First-principles data

Calculations on Ga$_{4}$NP$_{2}$As in Cm (under uniaxial strain of -1.5% in the [001] direction) with PET-OMat-S (machine-learned potential) yield a cell volume per atom of 19 Å^3/atom. With PET-OMat-S (machine-learned potential), we obtain for SnAg$_{4}$ in R-3m a cell volume per atom of 20 Å^3/atom. With r2SCAN meta-GGA, we obtain for CoV in Pm-3m (under uniaxial strain of +1.5% in the [111] direction) a cell volume per atom of 12 Å^3/atom. Calculations on MoTi$_{2}$ZrN$_{4}$ in R3m ((0001) biaxial strain, ε = -1%) with DFT (PBEsol) yield a cell volume per atom of 10 Å^3/atom. Calculations on Sn$_{2}$CuAu$_{7}$Ag in Cm with PET-OMat-S (machine-learned potential) yield a cell volume per atom of 19 Å^3/atom. With DFT (PBEsol), we obtain for VCo4Ga3 in P4/mmm a cell volume per atom of 12 Å^3/atom. With MACE-MPA-0 (machine-learned potential), we obtain for CsB$_{3}$S$_{5}$ in P1 (under uniaxial strain of -1.5% in the [100] direction) a cell volume per atom of 24 Å^3/atom. Calculations on NiPdCo in Imm2 ((001) biaxial strain, ε = +1.6%) with MACE-MPA-0 (machine-learned potential) yield a cell volume per atom of 13 Å^3/atom. With DFT (PBEsol), we obtain for AlGaZn$_{2}$La in Imm2 ((001) biaxial strain, ε = +0.5%) a cell volume per atom of 19 Å^3/atom. With HSE06 hybrid DFT, we obtain for Au4Sn in I4/m a cell volume per atom of 19 Å^3/atom. With r2SCAN meta-GGA, we obtain for ZnPdY$_{2}$ in P4/mmm a cell volume per atom of 22 Å^3/atom. With DFT (PBEsol), we obtain for ScB$_{4}$Sb$_{5}$ in I-4 a cell volume per atom of 21 Å^3/atom. As measured, C2HgN2 (I-42d) at ambient pressure has a volume of 20.90 Å³/atom (diffraction). With PET-OMat-S+D3(BJ) (machine-learned potential), we obtain for C2HgN2 in I-42d (at 6 GPa) a cell volume per atom of 16 Å^3/atom. Calculations on GeSiCSn in I2$_{1}$2$_{1}$2$_{1}$ (under uniaxial strain of -1% in the [010] direction) with PET-MAD-S 1.6 (machine-learned potential) yield a cell volume per atom of 18 Å^3/atom. With rev-vdW-DF2, we obtain for SnMoSSe3 in Pm a cell volume per atom of 24 Å^3/atom. As measured, MnPd3 (I4/mmm) has a volume of 14.83 Å³/atom (diffraction). Calculations on D023 MnPd3 in I4/mmm with CHGNet 0.3.0 (machine-learned potential) yield a cell volume per atom of 15 Å^3/atom.